DFT results

PET-MAD-S 1.6 (machine-learned potential) gives Nb4VGe [No. 38] a V/N of 16.8 Å³/atom. PET-OMat-S (machine-learned potential) gives half-Heusler MgCuSb [F-43m] an enthalpy of formation of -0.26 eV atom⁻¹. LDA (VWN) gives 1T-TaTe2 [No. 164] a mean density of states in a window of roughly ±0.2 eV centred on E_F of 0.659 states/eV per atom and a mean magnitude of the group velocity on the Fermi surface of 4.679 10⁵ m/s. rVV10 predicts that WVN [P2/m] (remark: doubtful: it includes the strain energy of another functional's geometry) has an enthalpy of formation of -0.46 eV atom⁻¹. Measurements on SiC (3-layer polytype, F-43m) at ambient pressure find a highest zone-centre phonon of 795 cm⁻¹ (Raman). PET-OMAD-S (machine-learned potential) predicts that SiC [No. 8] (external pressure of 3 GPa) (remark: without LO-TO splitting) has a maximum zone-center phonon frequency (no LO-TO splitting) of 1075 1/cm. PBEsol predicts that ordered RbCl0.2I0.8 [No. 71] has a calculated bandgap of 3.77 eV. r2SCAN gives BaAg2Zn [No. 166] an electron-phonon resistivity at 300 K of 22.8 uOhm cm. PET-OMat-S (machine-learned potential) predicts that CaPdCuP2 [No. 119] has a minimum optical phonon frequency ω_min at the Γ point (imaginary modes negative) of 83.49 1/cm. Experimentally, La2S3 (γ, Th3P4-defect structure, I-43d) has an optical gap of 2.9 eV. PBEsol gives La2S3 [No. 12] a calculated lowest direct band-gap energy E_dir of 2.011 eV. r2SCAN gives GaAl3N3P [No. 38] a θ_D^el of 710.0 K. HSE06 predicts that BaAsF [Cmcm] (+1% biaxial strain in the (001) plane) has an energy relative to the unstrained structure of 1.521 meV/atom and a mean in-plane normal stress in the tension-positive convention of 0.944 GPa. r²SCAN+SOC predicts that Fr2PdH6 [No. 225] has a calculated bandgap of 3.66 eV. r2SCAN predicts that In2Ga5Sb7 [No. 160] has an enthalpy of formation of -0.21 eV atom⁻¹. PBEsol predicts that ordered Ga0.2Al0.8P0.8As0.2 [No. 160] has a calculated lowest direct band-gap energy E_dir of 1.750 eV. LDA gives Ca4AsSbO [No. 107] a V/N of 22.7 Å³/atom. r2SCAN predicts that PtAuAl4 [No. 123] has a V/N of 17.7 Å³/atom. PBEsol predicts that Cs2HfBr5I [No. 107] (+2% [110] uniaxial strain) (remark: without LO-TO splitting) has a maximum zone-center phonon frequency (no LO-TO splitting) of 195 1/cm. PBEsol predicts that ordered Ba0.2Ca0.8Te [No. 12] has a smallest first-neighbour distance of barium of 3.348 angstrom and a first-shell Ba bond distance (max.) of 3.369 angstrom. B3LYP predicts that Zn2FeH6 [Fm-3m] has a calculated lowest direct band-gap energy E_dir of 4.374 eV. LAK predicts that Mg3Cd2ZnS6 [P-4m2] has a calculated bandgap of 3.16 eV. HSE06 predicts that ordered In0.5Ga0.25Al0.25As [No. 156] has a minimum optical phonon frequency ω_min at the Γ point (imaginary modes negative) of 40.43 1/cm. PET-MAD-S 1.6 (machine-learned potential) predicts that HfZrMoN3 [No. 187] has a V/N of 11.1 Å³/atom. r²SCAN+SOC gives Li2Al [No. 12] a mean density of states in a window of roughly ±0.2 eV centred on E_F of 0.288 states/eV per atom. HSE06 predicts that BaScPdCd [No. 160] has a bulk modulus B of 35 GPa. HSE06 gives B4N3As [No. 156] ((0001) in-plane biaxial strain of +1.2%) a calculated bandgap of 0.00 eV. LDA gives Mg2Sc6C [Fm-3m] a bulk modulus B of 67 GPa. r2SCAN predicts that La4Mg3Ga [No. 166] ([1-100] axis strained by +3%, remaining dimensions unchanged) (remark: without LO-TO splitting) has a maximum zone-center phonon frequency (no LO-TO splitting) of 200 1/cm. TPSS predicts that Zr2RuIn [No. 123] (external pressure of 16 GPa) has a mean density of states in a window of roughly ±0.2 eV centred on E_F of 0.757 states/eV per atom and a mean magnitude of the group velocity on the Fermi surface of 2.864 10⁵ m/s. LDA gives TiVGe4 [F222] a mean density of states in a window of roughly ±0.2 eV centred on E_F of 0.432 states/eV per atom. HSE06 gives tetragonal SiS2 [I-42d] (+0.8% biaxial strain in the (110) plane) a calculated lowest direct band-gap energy E_dir of 4.392 eV. LDA predicts that Cs4AuCl3 [No. 221] has an enthalpy of formation of -1.63 eV atom⁻¹. TASK predicts that NaLi2MoF6 [No. 148] (remark: doubtful) has a m_e* of 7.47 m_e.